TaPb7S2 in No. 164 / r2SCAN+rVV10 / density: 10.53 g/cm³ / energy relative to competing phases: 17 meV per atom / cohesive energy of the solid: 4.01 eV atom⁻¹ / Fermi-level density of states: 0.41 per eV per atom
Ba2MnIrO6 in No. 225 / r2SCAN+U / maximum local magnetic moment: 4.13 μ_B / magnetization: 0.17 T / ferromagnetic stabilization energy relative to the lowest competing magnetic order: -82 meV per magnetic atom
sodium ferrate(V) in No. 13 / r2SCAN meta-GGA / formation enthalpy: -1.61 eV atom⁻¹
Rb2CoO3 in No. 63 / r2SCAN+rVV10 / maximum local magnetic moment: 2.75 μ_B / magnetization: 0.00 T / ferromagnetic stabilization energy relative to the lowest competing magnetic order: -388 meV per magnetic atom
ordered Mg0.75Zn0.25S in No. 215 / HSE06 hybrid DFT / formation enthalpy: -1.41 eV atom⁻¹
CdPd2F6 in No. 31 / r2SCAN meta-GGA / calculated minimum direct energy gap: 2.09 eV
CdBe4Te5 in No. 82 / r2SCAN meta-GGA / density: 5.27 g/cm³ / energy relative to competing phases: 26 meV per atom / cohesive energy of the solid: 3.22 eV atom⁻¹
LiSc2Cl6 in P42/mnm / r2SCAN meta-GGA / formation enthalpy: -2.28 eV atom⁻¹
RbTi3O5N in C2/m / r2SCAN+rVV10 / density: 3.93 g/cm³ / energy relative to competing phases: 16 meV per atom / cohesive energy of the solid: 6.38 eV atom⁻¹
manganese bismuth in No. 123 / r2SCAN meta-GGA / formation enthalpy: 0.20 eV atom⁻¹ [observed: MnBi (P63/mmc): formation enthalpy = -19.7 kJ/mol]
OsAu2Be3 in No. 123 / r2SCAN meta-GGA / formation enthalpy: -0.12 eV atom⁻¹
KFeO2 in I-42d / r2SCAN+U / ferromagnetic stabilization energy relative to the lowest competing magnetic order: -305 meV per magnetic atom
Sr2AlRuO6 in No. 139 / r2SCAN meta-GGA / magnetic moment per atom: 0.00 μB/atom
Co5Pd in No. 189, double counting: fixed, kelvin: 600 / PBEsol+DMFT at 600 K with a fixed double counting, paramagnetic / DMFT gap in the paramagnetic phase: 0.0 eV / m*/m_band (DMFT): 2.4 / γ per formula unit (DMFT): 111.7 mJ/(mol K²) / largest long-lived local moment along one axis in paramagnetic DMFT: 0.9 μ_B / maximum instantaneous local moment along a single axis (DMFT): 1.67 μ_B
K3TiPt4 in I-43m / r2SCAN meta-GGA / density: 7.58 g/cm³ / cohesive energy of the solid: 3.58 eV atom⁻¹ / Fermi-level density of states: 0.95 per eV per atom
monoclinic aluminium niobate / HSE06 hybrid DFT / formation enthalpy: -2.95 eV atom⁻¹
LiCa3OsO6 in No. 167 / r2SCAN meta-GGA / atomic volume: 12.1 Å³ per atom [observed: volume = 12.17 Å³/atom (290 K, diffraction)]
Li7Ag5Sb4 in No. 215 / DFT (PBE) / density: 5.96 g/cm³ / energy relative to competing phases: 11 meV per atom / cohesive energy of the solid: 2.56 eV atom⁻¹ / Fermi-level density of states: 0.041 per eV per atom
Sr2BeH6 in No. 225 / r2SCANh / formation enthalpy: -0.50 eV atom⁻¹
Ti3CN in No. 12 / r2SCAN meta-GGA / atomic volume: 11.7 Å³ per atom
NaCuNiF6 in No. 7, element: Cu / r2SCAN+U+V / average U value from linear response theory with r²SCAN: 5.61 eV / average metal–ligand intersite Hubbard V from linear response (r2SCAN): 0.85 eV
Gd6TeO12 in No. 148 / r2SCAN meta-GGA / formation enthalpy: -3.29 eV atom⁻¹
La2ScTiO6 in No. 14 / r2SCAN meta-GGA / maximum local magnetic moment: 0.60 μ_B / magnetization: 0.09 T / ferromagnetic stabilization energy relative to the lowest competing magnetic order: 1 meV per magnetic atom
lithium chromate(V) in No. 121 / r2SCAN+U / formation enthalpy: -2.16 eV atom⁻¹